Computed values

DFT (LDA) predicts that V5B2Si (Fmmm) has a density of states within about 0.4 eV of the Fermi level of 0.450 states/eV per atom.
DFT (PBEsol) predicts that the Sr2HfZrN4 (010) surface (C2/m, no. 12) (8.3 Å thick layer) has an ionization potential of 2.6 eV.
SevenNet-l3i5 (machine-learned potential) predicts that inverse perovskite Sc3InN has a shear modulus (Hill average) of 57.61 GPa, a Young's modulus (Hill average) of 142.8 GPa, an elastic constant C11 of 189.2 GPa, an elastic constant C12 of 42.66 GPa and an elastic constant C44 of 49.01 GPa.
DFT (LDA) gives Al substituting for Si in ZrSiO4 (F-43m) (1 in 4) a calculated widest gap near the Fermi level of 4.778 eV and a calculated gap between filled and empty levels of 0.000 eV. As measured, undoped ZrSiO4 (phase not stated) has a band gap of 6.5 eV (approximate).
CHGNet 0.3.0 (machine-learned potential) predicts that PtCoOSe (R3m, no. 160) has a shear modulus (Hill average) of 14.22 GPa, a Young's modulus (Hill average) of 40.73 GPa, an elastic constant C11 of 94.95 GPa, an elastic constant C12 of 76.82 GPa, an elastic constant C13 of 97.53 GPa and an elastic constant C33 of 295.6 GPa.
r2SCAN+rVV10 predicts that P substituting for S (next to 3 Sn) in Sn2PtS4Se2 (P-3m1) (1 in 16) (remark: doubtful: the moment doesn't fit the electron count, so bands are partly filled on this k-mesh) has a calculated gap between filled and empty levels of 0.000 eV.
DFT (PBE) gives the InGaS3 (10-10) surface (R32, no. 155) (5.6 Å thick layer) an electron affinity of 4.4 eV.
DFT (PBE) predicts that the MnP-type nickel monosilicide (100) surface (Pnma, no. 62) (5.2 Å thick layer) has a surface energy of 2.1 J/m2.
MACE-MPA-0 (machine-learned potential) gives YRu2P2 (I4/mmm, no. 139) a formation energy of -1.0 eV/atom.
DFT (PBE) predicts that gallium substituting for copper (Ga_Cu) in CuZnSe2 (R3m, no. 160) (sublattice concentration 1/7) has a substitution energy of -1.7 eV.
LAK gives WMoO6 (Cmm2) (remark: doubtful) an electron effective mass of 0.43 m_e.
HSEsol gives antimony trisulfide (Pnma, no. 62) a calculated widest gap near the Fermi level of 1.663 eV and a calculated gap between filled and empty levels of 1.663 eV. When it is measured, the band gap is 1.7 eV (orthorhombic stibnite, single crystal, optical absorption).